DFT results

PET-OMAD-S (machine-learned potential) run on GeHf3O8 (P2/m) finished: bulk modulus = 216 GPa
HISS run on KAg3ZrSe4 (P-43m) finished: calculated band gap = 2.44 eV
r²SCAN run on LaRuBiO6 (P312) finished: lowest optical phonon at the zone centre (negative if imaginary) = 76.60 cm⁻¹
PET-MAD-S 1.6 (machine-learned potential) run on Ti3GaC (Pm-3m) finished: volume = 14.2 Å³ per atom
PET-OMAD-S (machine-learned potential) run on Zr3V3N4 (R32) (remark: without LO-TO splitting) finished: top optical phonon = 694 cm⁻¹
r²SCAN run on Ca3Al2GaSi2TaO14 (C2) finished: mean electron mass = 1.35 electron masses
HSE06 run on Sc3ZnO (P63/m) finished: density of states within about 0.2 eV of the Fermi level = 0.876 states/eV per atom
r²SCAN run on Mg3ZnO4 (Pmm2), P = 16 GPa finished: volume = 10.1 Å³ per atom
HSEsol run on Mg3La (Pm-3m) finished: volume = 27.7 Å³ per atom [experiment: Mg3La (Fm-3m): volume 26.29 Å³/atom (diffraction)]
PET-OMat-S (machine-learned potential) run on WAg2Cu (I4/mmm) (remark: without LO-TO splitting) finished: top optical phonon = 192 cm⁻¹
r²SCAN+SOC run on InGaAl4P2Sb4 (Cm) finished: volume = 27.0 Å³ per atom
r²SCAN-L run on Nb3Pd2 (I4/mmm), (001) biaxial strain, ε = +1.5% finished: density of states within about 0.2 eV of the Fermi level = 0.832 states/eV per atom